Crystal & Symmetry & System & Functional & Remark & Result & experiment \\
\hline
PbSnTe$_2$ & R$\bar{3}$m & - & PBEsol0 & - & theoretical band gap 1.2 eV & - \\
ordered Ge$_{0.25}$Si$_{0.75}$O$_2$ & C2/m & -1% biaxial strain in the (100) plane & PBEsol & - & longest distance from O to its first shell of neighbours 1.896 Å; strain normal to the (100) plane 1.000 % & - \\
Li$_2$TaNbO$_6$ & R3 & +2% uniaxial strain along [0001] & PBEsol & - & hole mass (harmonic mean over directions) 1.832 m_e; energy relative to the unstrained cell 2.587 meV/atom; uniaxial stress, positive in tension 4.202 GPa & - \\
B3 ZnO & - & - & MACE-MPA-0 (machine-learned potential) & - & longitudinal speed of sound in a polycrystal 5.827 km/s; transverse speed of sound in a polycrystal 2.759 km/s; elastic Debye temperature 399.0 K & ZnO (P63mc): longitudinal speed of sound 6.4 km/s (300 K), transverse speed of sound 2.84 km/s (293 K); ZnO (wurtzite, P63mc): Debye temperature 416 K (extrapolated to 0 K) \\
Cu$_3$In & Pm$\bar{3}$m & on the lattice of Cu3Ge & PBE & - & mean distance to the nearest neighbour 2.635 Å; mean distance from the In site to its 12 nearest neighbours 2.635 Å & - \\
Ca$_2$BiNbO$_6$ & P4/mmm & - & PBE & - & energy of formation -2.2 eV per atom & - \\
Pt$_2$NiAg$_2$Cu$_7$ & Pmm2 & -1% biaxial strain in the (001) plane & RPBE & - & density of states within about 0.4 eV of the Fermi level 0.450 states/eV per atom & - \\
Si$_{15}$C & Amm2 & - & SevenNet-0 (machine-learned potential) & - & lowest optical phonon at the zone centre (negative if imaginary) 123.7 cm⁻¹ & - \\
Na$_3$AuCl$_4$ & I4/mmm & on the lattice of Ag3AuCl4 & PBE & - & density of states within about 0.2 eV of the Fermi level 0.080 states/eV per atom & - \\
MgSnO$_3$ & I4/mcm & - & mBJ & - & theoretical smallest direct gap 3.553 eV & - \\
CaMg2As2 & P-3m1 & - & r2SCAN & - & hole mass (harmonic mean over directions) 0.300 m_e; shear modulus (Hill average) 40.93 GPa; Young's modulus (Hill average) 98.39 GPa; elastic constant C11 114.2 GPa; elastic constant C12 35.75 GPa & - \\
double perovskite Ba$_2$YNbO$_6$ & - & - & r2SCAN & - & volume 15 Å³ per atom & volume 14.99 Å³/atom (diffraction) \\
Eu2ZnSe3 & I4/mmm & - & PBE & doubtful & density of states within about 0.2 eV of the Fermi level 1.185 states/eV per atom; spin polarisation near the Fermi level 90.57 % & - \\
TaMo$_5$N$_6$ & C2/m & at 4 GPa & PBEsol & - & volume 10 Å³ per atom & - \\
LaFeO$_3$ & R$\bar{3}$c & spins ferromagnetic & PBEsol & - & density of states within about 0.2 eV of the Fermi level 0.542 states/eV per atom; spin polarisation near the Fermi level -63.09 %; largest spin moment on one atom 2.592 μB & LaFeO3 (orthorhombic perovskite, Pnma): ordered moment 4.6 μB (for Fe) \\
InGaAl2O6 & R3 & -1.2% biaxial strain in the (0001) plane & PBE+D3(BJ) & - & energy relative to the unstrained cell 4.462 meV/atom; mean in-plane stress, positive in tension -6.043 GPa & - \\
InSc2AlN4 & P-4m2 & +0.75% biaxial strain in the (001) plane & AM05 & - & theoretical smallest direct gap 1.778 eV & - \\
wurtzite InAs & P6$_3$mc & +2.4% biaxial strain in the (11-20) plane, other dimensions held & LDA & - & lowest optical phonon at the zone centre (negative if imaginary) 42.12 cm⁻¹ & - \\
CsLuCl$_4$ & R$\bar{3}$m & - & SevenNet-l3i5 (machine-learned potential) & - & lowest optical phonon at the zone centre (negative if imaginary) 26.70 cm⁻¹ & - \\
Li$_2$GaAlGe$_2$ & R3m & - & PBEsol & - & volume 18 Å³ per atom & - \\
HfGeN2 & P4/mmm & - & PET-OMat-S (machine-learned potential) & - & volume 12 Å³ per atom & - \\
Ba$_3$SrTa$_2$O$_9$ & P$\bar{3}$m1 & +1.6% biaxial strain in the (11-20) plane, other dimensions held & PBEsol & - & theoretical smallest direct gap 3.534 eV & - \\
SnZnS$_2$ & - & freestanding sheet, on the lattice of SnZnSe2 & PBEsol & doubtful & ionization potential 6.1 eV & - \\
BaSnHf$_2$O$_6$ & P4/mmm & - & SevenNet-l3i5 (machine-learned potential) & - & volume 15 Å³ per atom & - \\
FeB2SnO6 & P-1 & - & PBE+U & - & lattice constant a 4.785 Å; lattice constant b 4.801 Å; lattice constant c 5.826 Å & - \\
ordered Ga$_{0.5}$Al$_{0.5}$Sb & P$\bar{4}$m2 & +2% uniaxial strain along [110] & PBE & - & energy relative to the unstrained cell 2.063 meV/atom; uniaxial stress, positive in tension 1.119 GPa & - \\
trigonal Te & - & - & PBE & - & bulk modulus 22 GPa & bulk modulus 23 GPa (298 K, isothermal) \\
GaS & - & freestanding sheet, -1.5% biaxial strain in its plane & rev-vdW-DF2 & - & energy relative to the unstrained cell 4.067 meV/atom; mean in-plane stress, positive in tension -1.619 N/m & - \\
NaSi & C2/c & +1.6% biaxial strain in the (001) plane & SevenNet-l3i5+D3(BJ) (machine-learned potential) & - & energy relative to the unstrained cell 1.288 meV/atom; mean in-plane stress, positive in tension 0.573 GPa & - \\
ReMoS2Te2 & P3m1 & +1.6% biaxial strain in the (0001) plane, other dimensions held & PBE+D3(BJ) & - & mean distance to the nearest neighbour 2.511 Å; shortest distance from S to its first shell of neighbours 2.372 Å; longest distance from S to its first shell of neighbours 2.422 Å & - \\
Sn5GeSi2 & Cm & - & r2SCAN & - & density 5.084 g/cm³; mean distance to the nearest neighbour 2.638 Å; lattice constant a 14.50 Å; lattice constant b 4.366 Å; lattice constant c 7.570 Å; β of the conventional cell 99.99 ° & - \\
Th2N2Te & I4/mmm & - & r2SCAN & doubtful: two programs disagree under PBEsol & birefringence (extraordinary less ordinary index) -0.214 & - \\